crystal, space group, method, remark, result, lab value
cation-initiated ZnTe on GaInAs2 under +0.25% strain, -, r2SCAN, positive if it keeps its carrier in the second material, valence band discontinuity 0.220 eV; conduction-band offset ΔE_c 1.20 eV, -
LaAgO2, "R-3m, rhombohedral", "r2SCAN, with faces that PET-OMat relaxed and DFT didn't", -, "formation energy ΔE_f of a 5 nm nanocrystal, based on slabs optimized with a machine-learning force field alone -2.283 eV/atom", -
CsCl-type MgRh, "Pm-3m, cubic", DFT-PBE, -, cell volume per atom 15 Å^3/atom, volume 14.88 Å³/atom (diffraction)
(110)-oriented TiV2C surface, "P4/nmm, tetragonal", r2SCAN+rVV10, -, E_vac − E_F 4.5 eV, -